crystal	space group	system	theory	computed smallest valence-to-conduction band gap at the same k-point [eV]	experimental value
GaB₄As₅	Imm2	-	HISS	1.492	-
NaKPH	P3m1	(11-20) slab, 12.4-Å-thick slab	hybrid DFT (HSE06)	1.567	-
Pb3Zn2S5	C2/m	-	DFT (PBEsol)	0.377	-
MgCa₂S₃	Immm	(100) slab, 11.6-Å-thick slab	hybrid DFT (HSE06)	2.741	-
ordered Ga₀.₅Al₀.₅N	Pca2₁	(100) slab, 5.4-Å-thick slab	HSE06@PBE	3.604	-
Cs2CeI6	Fm-3m	(111) surface, 6.8 Å film	HSEsol	2.031	-
ordered In₀.₂₅Ga₀.₇₅P₀.₇₅Sb₀.₂₅	P3m1	(11-20) slab, 8.1-Å-thick slab	HISS+SOC	2.135	-
SnCdO₃	P2₁/m	-	HSEsol	2.405	SnCdO3 (Pnma): band gap 3.0 eV (powder)
CdAg₂SiSSe₃	Cm	(010) slab, 12.2-Å-thick slab	hybrid DFT (HSE06)	1.958	-
Rb5H3Cl2	C2/m	(100) surface, 6.2 Å film	HSE03	3.201	-
SnPbTe₂	R-3m	(11-20) slab, 11.2-Å-thick slab	SCAN	0.218	-
ordered CdS₀.₇₅Te₀.₂₅	R3m	(11-20) slab, 8.5-Å-thick slab	HISS+SOC	2.406	-
ScCsS₂	P6₃/mmc	-	hybrid DFT (HSE06)	3.601	-
rutile MgF₂	-	(100) slab, 13.9-Å-thick slab	HSE12	9.493	bulk MgF2 (P42/mnm): band gap 12.0 eV
MgGa2GeO6	C2/c	-	hybrid DFT (HSE06)	4.112	-
ZnMoO4	P2/c	(001) surface, 4.9 Å film	hybrid DFT (HSE06)	4.938	bulk ZnMoO4 (wolframite, P2/c): band gap 3.22 eV